B3LYP run on Bi1 O12 P3 Pb3 [Cc, monoclinic] finished: lattice constant a = 10.628 Å, lattice constant b = 15.005 Å, lattice constant c = 9.186 Å, cell angle β = 125.29 degrees
LDA run on Cl1 Na1 O3 [P213, cubic] finished: lattice constant a = 6.375 Å; vs expt.: a = 6.576 Å (single crystal, 298.2 K, X-ray diffraction)
r2SCAN+D3 run on α-CaH2 finished: lattice constant a = 5.838 Å, lattice constant b = 3.530 Å, lattice constant c = 6.717 Å; vs expt.: a = 5.925, b = 3.581, c = 6.776 Å (diffraction, on the paper's own axes)
HSE06+D3 run on Ca1 N1 O2 Ta1 [Pmc21, orthorhombic] finished: lattice constant a = 7.723 Å, lattice constant b = 5.504 Å, lattice constant c = 5.609 Å
MS2 run on As2 Li1 Sn2 [R-3m, rhombohedral] finished: lattice constant a = 3.995 Å, lattice constant c = 25.350 Å
rev-vdW-DF2 run on wurtzite MgTe [P63mc] finished: lattice constant a = 4.591 Å, lattice constant c = 7.455 Å; vs expt.: a = 4.54, c = 7.395 Å
HSEsol run on PtSe2 [P-3m1] finished: lattice constant a = 3.694 Å, lattice constant c = 5.378 Å; vs expt.: a = 3.728, c = 5.081 Å (1T)
PBE+U run on pseudo-hollandite TlCr5Se8 finished: lattice constant a = 19.311 Å, lattice constant b = 3.732 Å, lattice constant c = 9.179 Å, cell angle β = 105.62 degrees; vs expt.: a = 18.699, b = 3.594, c = 8.942 Å (diffraction, on the paper's own axes)